DFT results

According to DFT (PBE), Zn2SnSiO6 (R3) has a formation energy of -1.72 eV per atom.

Experiment gives unstrained GaN (P63mc) a highest zone-centre phonon of 692 cm⁻¹ (300 K, inelastic x-ray scattering). According to GFN1-xTB (tight binding), wurtzite gallium nitride (P6₃mc) ((112̄0) plane strained biaxially by +3%) (remark: without LO-TO splitting) has a highest zone-center phonon of 424 cm⁻¹.

According to PBE+D3, an ultrathin sheet of BiSbSe₃ has an electron affinity of 4.88 eV.

At the PET-OMAD-S (machine-learned potential) level, Ta₄WMoC₆ (P3m1) shows a volume of 10.7 Å³ per atom.

According to PET-OMat-S (machine-learned potential), CdZn₅S₃Se₃ (Cm) has a bulk modulus of 58 GPa.

At the PET-OMat-S (machine-learned potential) level, zinc indium telluride (ZnIn₂Te₄) (I4̄) (at 6 GPa) shows a volume of 29.9 Å³ per atom.

At the DFT (LDA) level, Ge₄C (C2/m) (remark: without LO-TO splitting) shows a highest zone-center phonon of 662 cm⁻¹.

According to DFT (PBE), WSe3 (Pm-3m) has a density of states within about 0.2 eV of the Fermi level of 0.719 states/eV per atom and a mean Fermi velocity of 5.646 10⁵ m/s.

When unstrained TaTe2 (C2/m) is measured, the volume is 26.32 Å³/atom (diffraction). According to PBE+D3(BJ), 1T'-TaTe2 (C2/m) (+2% uniaxial strain along [100]) has a volume of 25.5 Å³ per atom.

According to DFT (PBEsol), NdNiPdAl₃ (P6₃/mmc) ((0001) plane strained biaxially by -1.5%) has a magnetic moment of 0.56 μB per atom.

According to PET-OMAD-S+D3(BJ) (machine-learned potential), WSSe (P-6m2) (P-6m2 order with 7% unlike pairs) has an energy relative to the P-6m2 order with 0% unlike pairs of -3.531 meV/atom.

According to DFT (PBE), FePtAuNi (Pmmm) (at 4 GPa) has a density of states within about 0.4 eV of the Fermi level of 0.967 states/eV per atom and a largest spin moment on one atom of 3.170 μB.

At the PET-OMat-S (machine-learned potential) level, Ti2Nb3VN6 (Cm) (-3% biaxial strain in the (001) plane) shows a volume of 9.9 Å³ per atom.

According to DFT (PBEsol), Fe₄Co₃Ni (Cmmm) (remark: doubtful: it includes the strain energy of another functional's geometry) has a formation energy of 0.03 eV per atom.

According to MEAM (force field), FeCo₄Ni₃ (P3m1) has a lowest optical phonon at the zone centre (negative if imaginary) of 56.82 cm⁻¹.

According to DFT (PBEsol), rock-salt SnAs (Fm-3m) has a density of states within about 0.2 eV of the Fermi level of 0.311 states/eV per atom, a mean Fermi velocity of 15.12 10⁵ m/s, a shear modulus (Hill average) of 35.98 GPa, a Young's modulus (Hill average) of 92.84 GPa, an elastic constant C11 of 162.8 GPa and an elastic constant C12 of 29.17 GPa.

According to RPBE+U, delafossite CuTaN2 (R-3m) (+0.8% biaxial strain in the (10-10) plane) (remark: doubtful) has an electron effective mass of 0.43 electron masses.

Experimentally, unstrained AgCuS (Cmcm) has a volume of 18.00 Å³/atom (diffraction). At the PET-OMAD-S (machine-learned potential) level, silver copper sulfide (AgCuS) (Cmcm) ([100] axis strained uniaxially by -1.2%) shows a volume of 17.6 Å³ per atom.

At the DFT (PBE) level, CoCuHg₂ (P4/mmm) shows a lattice constant a of 3.063 Å, a lattice constant c of 6.930 Å, a density of 13.37 g/cm³ and a mean distance to the nearest neighbour of 2.765 Å.

As measured, ZrH2 (I4/mmm) has a volume of 9.13 Å³/atom (diffraction). According to DFT (LDA), δ-zirconium dihydride has a volume of 8.9 Å³ per atom.

According to DFT (PBEsol), LiMgAuSn (F-43m) has an elastic constant C44 of 43.86 GPa and a Poisson's ratio (Hill average) of 0.373.

At the DFT (r2SCAN) level, InGaPAs (Pmm2) ((100) plane strained biaxially by +1%) shows an energy relative to the unstrained cell of 2.052 meV/atom and a mean in-plane stress, positive in tension of 1.470 GPa.

At the DFT (PBE) level, Na₆MnAs₄ (P6₃mc) shows a largest spin moment on one atom of 2.110 μB.

According to DFT (PBE), TaTiS₂Se₂ (P6̄m2) (remark: doubtful: it includes the strain energy of another functional's geometry) has a formation energy of -0.98 eV per atom.